Compound & Symmetry & Case & experimental value & Method & Remark & Result \\
\hline
VTaCdO$_6$ & #2 & ordering with P-1 symmetry, 33% of pairs unlike & - & DFT-PBEsol & - & density 6.382 g/cm^3; mean NN distance 1.837 Å; lattice constant a 5.223 Å; b-axis length 6.945 Å; unit cell dimension c 7.325 Å \\
TaGaBa$_2$O$_6$ & #123 & (100)-plane biaxial strain: -1.2% & - & HSE06@PBE & - & calculated band gap 3.07 eV \\
CdI2-type hafnium(IV) selenide & - & - & - & MACE-MPA-0+D3(BJ) (machine-learned potential) & - & elastic stiffness c44 13.26 GPa; Hill-averaged Poisson ratio 0.172 \\
stannite GaZn$_2$CuS$_4$ & - & - & - & DFT (LDA) & - & calculated direct band gap 1.215 eV \\
Mg$_2$PBr & #160 & (11-20)-plane biaxial strain: -1% & - & DFT-PBE & - & V/N 28.0 Å³/atom \\
PtFe & R-3m & - & PtFe (P4/mmm): volume 13.80 Å³/atom (diffraction) & MACE-MPA-0 (machine-learned potential) & not the ground state & V/N 14.1 Å³/atom \\
MnPdPtCo & #47 & - & - & PET-OMat-S (machine-learned potential) & not the ground state & lowest zone-center optical phonon frequency (negative if imaginary) 111.1 cm-1 \\
VWO$_4$ & #65 & (010)-plane biaxial strain: +1% & - & DFT-PBE & - & total magnetic moment per atom 0.37 Bohr magnetons per atom \\
La3Ti2N3O4 & I-4m2 & - & - & DFT-PBE & - & calculated direct band gap 1.000 eV \\
Lu$_2$MgO$_4$ & #139 & pressure: 6 GPa & - & MACE-MPA-0+D3(BJ) (machine-learned potential) & without LO-TO splitting & highest optical phonon frequency at Γ 979 cm-1 \\
MnCa$_4$O$_6$ & #167 & - & - & PBE+U & - & maximum local spin moment 3.060 Bohr magnetons \\
NiCo$_2$NbSi$_2$ & #31 & - & - & DFT-PBE & - & average DOS within approximately ±0.4 eV of the Fermi level 0.758 states/eV per atom \\